Formula & Space group & Theory & Formation energy [eV/atom] & observed \\
\hline
tetragonal Mg2ZnO3 & I4/mmm & r2SCAN & -2.50 & - \\
cubic AlTa7N8 & Fm-3m & r2SCAN & -1.02 & - \\
NdDyBiO4I & P4mm & HSE06 & -2.60 & - \\
CdZnS2 & R3m & rev-vdW-DF2 & -0.73 & - \\
rhombohedral Ni3WO6 & R3 & r²SCAN+U & -1.60 & - \\
monoclinic As2S3 & C2 & r²SCAN+rVV10 & -0.16 & As2S3 (P21/c): formation enthalpy -92 kJ/mol (with the value derived for the crystal, at 298 K, by fluorine combustion calorimetry) \\
orthorhombic NaCu2AsS4 & Pmn2_1 & r2SCAN & -0.47 & - \\
Li2CrVO4 & P2/m & r²SCAN+U & -2.44 & - \\
tetragonal Cu2In3Ga & P-4m2 & r2SCAN & -0.06 & - \\
monoclinic Hg2CdS3 & C2 & HSE06 & -0.39 & - \\
hexagonal Cu2Si & P6_3/mmc & r2SCAN & 0.12 & - \\
NaAgIn2O4 & P63/mmc & r2SCAN & -1.56 & - \\
Ge4SiO4Te2Se4 & I-4 & r2SCAN & -1.04 & - \\
orthorhombic Sc2GeSb & Cmcm & r2SCAN & -0.94 & - \\
rhombohedral Rb2KCu3P2 & R-3m & r²SCAN+rVV10 & -0.36 & - \\
rhombohedral BiSbO3 & R3c & HSE06 & -1.11 & - \\
monoclinic BaY2(O2)F6 & C2/m & r²SCAN+rVV10 & -3.90 & - \\
trigonal Ti2Ag5B2 & P-3m1 & r2SCAN & -0.34 & - \\
tetragonal BaAg2GeTe4 & I-42m & HSE06 & -0.64 & - \\
cubic ScTiFeCo & F-43m & r2SCAN & -0.17 & - \\
LaB12 & Fm-3m & r2SCAN & -0.23 & - \\
tetragonal LuHfOsB2 & P4/mbm & r2SCAN & -0.70 & - \\
tetragonal K2SeS4 & P4_12_12 & r2SCAN & -0.69 & - \\
trigonal Tl2VO4 & P-3m1 & r²SCAN+U & -1.68 & - \\
monoclinic In3AlTi2Se10 & Cm & r²SCAN+rVV10 & -0.90 & - \\
hexagonal LaHTe & P-6m2 & r2SCAN & -1.49 & - \\
triclinic SnMo4Tc2Se8 & P-1 & r²SCAN+rVV10 & -0.62 & - \\
trigonal MgBe3NOF9 & P3c1 & r²SCAN+rVV10 & -3.01 & - \\
fluorite-type PbF2 & - & r²SCAN+rVV10 & -2.58 & formation enthalpy -161.6 kcal/mol (β, 298 K) \\
monoclinic TiTa2O7 & C2/m & r²SCAN+U & -3.19 & - \\
cubic Pr3Os4Ge13 & Pm-3n & r2SCAN & -0.31 & - \\
orthorhombic MnPdO4 & Fdd2 & r²SCAN+U & -1.17 & - \\